Computed values

compound  space group  functional  result  measured
monoclinic GdY3O6  C2, monoclinic  DFT-r2SCAN  pressure derivative of the band gap 17.6 meV/GPa; calculated V(dE_g/dV) -2.58 eV; calculated hydrostatic deformation potential of the lowest direct gap (dE/d ln V) -2.77 eV; slope of ln(magnetic moment) vs. ln(volume) 0.02; B 147 GPa  -
Ag4TeSe2  P1  DFT-r2SCAN  pressure derivative of the band gap -24.8 meV/GPa; calculated V(dE_g/dV) 0.93 eV; calculated hydrostatic deformation potential of the lowest direct gap (dE/d ln V) 0.91 eV; B 37.3 GPa  -
monoclinic FeSnF4  C2/c, monoclinic  r2SCAN+U  pressure derivative of the band gap -114 meV/GPa; calculated V(dE_g/dV) 5.35 eV; calculated hydrostatic deformation potential of the lowest direct gap (dE/d ln V) 5.35 eV; slope of ln(magnetic moment) vs. ln(volume) 0.01; B 46.9 GPa  -
triclinic C20H24N2O6S2  P-1, triclinic  r2SCAN+rVV10  pressure derivative of the band gap -159 meV/GPa; calculated V(dE_g/dV) 2.11 eV; calculated hydrostatic deformation potential of the lowest direct gap (dE/d ln V) 2.11 eV; B 13.3 GPa  -
monoclinic CsLi2(SH)3  P21/m, monoclinic  DFT-r2SCAN  pressure derivative of the band gap 0.4 meV/GPa; calculated V(dE_g/dV) -0.01 eV; calculated hydrostatic deformation potential of the lowest direct gap (dE/d ln V) -0.07 eV; B 13.4 GPa  -
Cs2Au2SnS4  Fddd  r2SCAN+rVV10  pressure derivative of the band gap -61.3 meV/GPa; calculated V(dE_g/dV) 1.15 eV; calculated hydrostatic deformation potential of the lowest direct gap (dE/d ln V) 0.21 eV; B 18.8 GPa  -
monoclinic Tl2Cd2TeO6  C2/m, monoclinic  DFT-r2SCAN  pressure derivative of the band gap -26.7 meV/GPa; calculated V(dE_g/dV) 1.90 eV; B 71.1 GPa  -
tetragonal Ba3SrS4  P4/mmm, tetragonal  r2SCAN+rVV10  pressure derivative of the band gap -38.7 meV/GPa; calculated V(dE_g/dV) 1.86 eV; calculated hydrostatic deformation potential of the lowest direct gap (dE/d ln V) 1.86 eV; B 48.0 GPa  -
tetragonal CuAlGeS4  I-4, tetragonal  DFT-r2SCAN  pressure derivative of the band gap 8.6 meV/GPa; calculated V(dE_g/dV) -0.43 eV; calculated hydrostatic deformation potential of the lowest direct gap (dE/d ln V) -0.77 eV; B 50.4 GPa  -
trigonal Mg2Ga2Te2S3  P-3m1, trigonal  r2SCAN+rVV10  pressure derivative of the band gap -103 meV/GPa; calculated V(dE_g/dV) 3.56 eV; calculated hydrostatic deformation potential of the lowest direct gap (dE/d ln V) 1.13 eV; B 34.6 GPa  -
monoclinic LaSbO4  C2/c, monoclinic  DFT-r2SCAN  pressure derivative of the band gap 27.6 meV/GPa; calculated V(dE_g/dV) -3.65 eV; calculated hydrostatic deformation potential of the lowest direct gap (dE/d ln V) -3.55 eV; B 132 GPa  -
monoclinic TeSe2  C2, monoclinic  r2SCAN+rVV10  pressure derivative of the band gap -202 meV/GPa; calculated V(dE_g/dV) 3.43 eV; calculated hydrostatic deformation potential of the lowest direct gap (dE/d ln V) 4.18 eV; B 17.0 GPa  -
orthorhombic Ni3OF5  Pmn21, orthorhombic  r2SCAN+U  pressure derivative of the band gap -36.0 meV/GPa; calculated V(dE_g/dV) 4.34 eV; calculated hydrostatic deformation potential of the lowest direct gap (dE/d ln V) 4.15 eV; slope of ln(magnetic moment) vs. ln(volume) 0.05; B 121 GPa  -
B1 KCl  -  r2SCAN+rVV10  pressure derivative of the band gap 175 meV/GPa; calculated V(dE_g/dV) -3.68 eV; calculated hydrostatic deformation potential of the lowest direct gap (dE/d ln V) -3.68 eV; B 21.0 GPa  bulk modulus = 17.35 GPa (295 K, isothermal)
CdAs2  Pna21  r2SCAN+rVV10  pressure derivative of the band gap 58.0 meV/GPa; calculated V(dE_g/dV) -3.05 eV; calculated hydrostatic deformation potential of the lowest direct gap (dE/d ln V) -2.67 eV; B 52.6 GPa  -
SrH2  P63/mmc  DFT-r2SCAN  pressure derivative of the band gap 25.2 meV/GPa; calculated V(dE_g/dV) -0.97 eV; calculated hydrostatic deformation potential of the lowest direct gap (dE/d ln V) 1.19 eV; B 38.3 GPa  bulk modulus = 42.4 GPa (extrapolated to zero pressure from above about 7 GPa, at room temperature, by x-ray diffraction under compression, on a powder)